First-principles data

compound & symmetry & case & functional & remark & result & measured \\
\hline
tetragonal Ge$_2$SiN$_4$ & No. 122 & -0.75% biaxial strain in the (100) plane & HSE06@PBE & - & computed E$_{gap}$ 4.19 eV & - \\
monoclinic indium gallium aluminum phosphide (InGa$_2$Al$_3$P$_6$) & No. 6 & - & PET-OMat-S+D3(BJ) (machine-learned potential) & - & lowest optical-branch frequency at the BZ center (negative for an imaginary mode) 59.04 cm^-1 & - \\
1T-nickel ditelluride & No. 164 & - & DFT (PBEsol) & - & cell volume per atom 21.8 A^3/atom & volume = 22.94 Å³/atom (diffraction) \\
cubic intermetallic PdPt & No. 227 & - & WC & doubtful: it includes the strain energy of another functional's geometry & ΔE vs. R-3m order 0.720 meV per atom & - \\
hexagonal diplatinum silicide & - & -4.5% biaxial strain in the (0001) plane & DFT (PBEsol) & - & cell volume per atom 14.1 A^3/atom & unstrained Pt2Si (I4/mmm): volume = 15.49 Å³/atom (diffraction) \\
trigonal BaSrCaMgGe$_2$O$_8$ & No. 156 & - & MACE-MPA-0 (machine-learned potential) & - & heat of formation -2.60 eV/atom & - \\
orthorhombic Si$_3$GeSn$_2$ & No. 44 & -1% uniaxial strain along [010] & DFT (PBEsol) & - & strain-induced change in total energy 0.925 meV per atom; stress along the uniaxial loading direction (positive for tension) -1.123 GPa & - \\
Ti2NiZn & P4/mmm & - & r2SCAN meta-GGA & - & electronic density of states near the Fermi level (within about 0.2 eV) 1.159 states/eV per atom; average v$_F$ 2.204 10⁵ m/s & - \\
cubic barium iron tantalate & No. 225 & - & DFT (PBE) & doubtful: the gap is so narrow that the bands may be inverted & average electron effective mass 0.73 m_e & - \\
orthorhombic Pb$_2$AsTaO$_6$ & No. 38 & on the lattice of Pb2SbTaO6 & DFT (PBEsol) & - & reciprocal of the direction-averaged inverse hole effective mass 0.533 m_e & - \\
hexagonal WMoS$_2$Se$_2$ & No. 187 & -1.5% biaxial strain in the (0001) plane & PET-OMAD-S+D3(BJ) (machine-learned potential) & - & cell volume per atom 17.1 A^3/atom & - \\
Ti4S7Se & R3m & - & DFT (PBEsol) & - & heat of formation -1.31 eV/atom & - \\
hexagonal CdIn$_2$GeO$_6$ & No. 187 & - & DFT-LDA & doubtful: it includes the strain energy of another functional's geometry & heat of formation -1.55 eV/atom & - \\
Zr4Co2In5 & P2/m & +3% biaxial strain in the (001) plane, other dimensions held & DFT (PBEsol) & - & electronic density of states near the Fermi level (within about 0.4 eV) 0.573 states/eV per atom; strain-induced change in total energy 21.91 meV per atom; mean biaxial stress (tension positive) 5.808 GPa & - \\
tetragonal scandium gallium nitride (ScGaN$_2$) & No. 123 & -0.5% biaxial strain in the (100) plane & PET-OMAD-S (machine-learned potential) & - & strain-induced change in total energy 0.886 meV per atom; mean biaxial stress (tension positive) -2.628 GPa & - \\
BiSbSe$_3$ & - & 2D sheet & revPBE+D3(BJ) & - & ionization potential (IP) 5.22 eV & - \\
rhombohedral indium aluminum zinc oxide (InAlZnO$_4$) & No. 160 & - & DFT (PBE) & - & cell volume per atom 11.6 A^3/atom & - \\
rhombohedral rhodium tin arsenide (Rh$_4$SnAs) & No. 166 & - & PET-OMat-S (machine-learned potential) & - & VRH shear modulus G 40.35 GPa; VRH Young's modulus 111.9 GPa; C$_{11}$ 207.6 GPa; C$_{12}$ 141.8 GPa; C$_{13}$ 143.1 GPa; C$_{33}$ 210.2 GPa & - \\
orthorhombic SnSi$_2$CGe$_2$ & No. 44 & +2.4% biaxial strain in the (100) plane & MACE-MPA-0 (machine-learned potential) & - & cell volume per atom 20.1 A^3/atom & - \\
tetragonal BaCaLuAsO$_6$ & No. 129 & - & PBE+D3(BJ) & doubtful: it includes the strain energy of another functional's geometry & heat of formation -2.62 eV/atom & - \\
orthorhombic SnGeSe$_2$ & No. 26 & -1.5% biaxial strain in the (001) plane & rev-vdW-DF2 & - & cell volume per atom 24.7 A^3/atom & - \\
C15 ScAl2 & Fd-3m & +3% biaxial strain in the (001) plane & DFT (PBEsol) & without LO-TO splitting & highest phonon wavenumber at q = 0 (without LO–TO splitting) 440 cm^-1 & - \\
zinc blende cadmium selenide & - & - & HSE06@PBE & - & computed E$_{gap}$ 1.33 eV & band gap = 1.7 eV (sphalerite, 300 K, direct) \\
monoclinic intermetallic NbW$_2$Mo & No. 10 & - & SCAN & - & computed E$_{gap}$ 0.00 eV & - \\
2H-MoTe2 & P63/mmc & +1% uniaxial strain along [11-20] & rev-vdW-DF2 & - & cell volume per atom 25.5 A^3/atom & unstrained MoTe2 (P63/mmc): volume = 24.96 Å³/atom (diffraction) \\
trigonal GaYBN$_3$ & No. 156 & - & r2SCAN meta-GGA & - & cell volume per atom 11.6 A^3/atom & - \\
ScTaGa2 & Pmn21 & - & PET-OMat-S (machine-learned potential) & - & heat of formation -0.35 eV/atom & - \\
half-Heusler yttrium palladium bismuthide & - & - & DFT (PBE) & - & cell volume per atom 25.3 A^3/atom & - \\
MgZnO2 & Cm & - & WC & - & computed E$_{gap}$ 1.96 eV & MgZnO2 (alloy, P63mc): band gap = 4.5 eV (film) \\
Pt$_2$SeTe & - & 2D sheet & PBE+SOC & - & electronic density of states near the Fermi level (within about 0.2 eV) 0.557 states/eV per atom & - \\
SnSi7C8 & P3m1 & - & PBEsol+D3(BJ) & doubtful: it includes the strain energy of another functional's geometry & heat of formation -0.08 eV/atom & - \\
wurtzite BP & P63mc & at 5 GPa & DFT (PBEsol) & - & ε$_s$ 9.4 & BP (cubic, F-43m) at ambient pressure: static permittivity = 11 (298 K) \\